Calculated properties

| formula | space group | case | theory | remark | formation energy [eV per atom] | measured |
|---|---|---|---|---|---|---|
| ZrTiO4 | Pmma | - | DFT-LDA | doubtful: it includes the strain energy of another functional's geometry | -3.59 | ZrTiO4 (Pbcn): formation enthalpy -2024.1 kJ/mol (298 K) |
| Bi₂O₂Se | I4/mmm | - | r²SCAN+D4 | doubtful: it includes the strain energy of another functional's geometry | -1.14 | formation enthalpy -438 kJ/mol (give or take 0.035, at 298 K, from decomposition pressures) |
| In3GaTeSe3 | P3m1 | - | PBE+D3(BJ) | - | -0.40 | - |
| In2AlP2As | P3m1 | - | DFT-LDA | doubtful: it includes the strain energy of another functional's geometry | -0.29 | - |
| ordered Hf₀.₈Zr₀.₂Se₂ | C2/m | - | DFT-LDA | doubtful: it includes the strain energy of another functional's geometry | -1.38 | - |
| SiH | P-3m1 | - | PET-OMat-S (machine-learned potential) | doubtful: it includes the strain energy of another functional's geometry | 0.03 | - |
| Nb₄Zn₃Al₆Si₃ | Pmm2 | - | DFT (PBEsol) | - | -0.36 | - |
| 1T-CrTe₂ | P3̄m1 | two-dimensional crystal, 1 ML | rev-vdW-DF2 | - | -0.03 | - |
| thortveitite-type In₂Si₂O₇ | - | - | DFT-LDA | - | -2.63 | - |
| KIn₃ | Fm3̄m | - | DFT (PBEsol) | - | -0.03 | - |
| BiSc₃Se₂Te₄ | Pm | - | DFT (PBEsol) | doubtful: it includes the strain energy of another functional's geometry | -1.03 | - |
| SnSi₇Ge₃C₅ | Cm | - | DFT-LDA | - | 0.38 | - |
| Al3GaP4 | P-43m | - | DFT (PBE) | doubtful: it includes the strain energy of another functional's geometry | -0.61 | - |
| TiGeSi | C2/c | - | DFT (PBE) | doubtful: it includes the strain energy of another functional's geometry | -0.46 | - |
| In3Ga3As2P3Sb | Pm | - | PET-OMat-S (machine-learned potential) | - | -0.23 | - |
| ordered Sn₀.₂Ge₀.₈S₀.₂Te₀.₈ | R3m | - | DFT-LDA | - | -0.15 | - |